Calculated properties

With SCAN, we obtain for MoBr3 (space group Pmmn) a volume per atom of 31 Å3/atom. As measured, MoBr3 (Pmmn) has a volume of 28.53 Å³/atom (diffraction).
With HSE06+D3, we obtain for cattierite (CoS2) a volume per atom of 14 Å3/atom. In experiments on it, the volume is 14.16 Å³/atom (295 K, diffraction).
With HSE06+D3, we obtain for CaB6 (space group No. 221) a volume per atom of 10 Å3/atom. As measured, it has a volume of 10.21 Å³/atom (diffraction).
Calculations on spinel MnFe2O4 (space group Fd-3m) with r²SCAN yield a volume per atom of 11 Å3/atom. As measured, it has a volume of 10.96 Å³/atom (diffraction).